Calculated properties

We ran PBEsol on CdZnRb2OSe2 (Cm, #8) and found that its total (electronic + ionic) dielectric constant is 11.4. We ran r2SCAN on beta-Si3N4 (P6_3/m, #176) (+1.12% shear, axes [0001] and [11-20]) (remark: without LO-TO splitting) and found that its maximum zone-center phonon frequency (no LO-TO splitting) is 1069 1/cm. Measurements on unstrained Si3N4 (P63/m) find a highest zone-centre phonon of 1047 cm⁻¹ (Raman).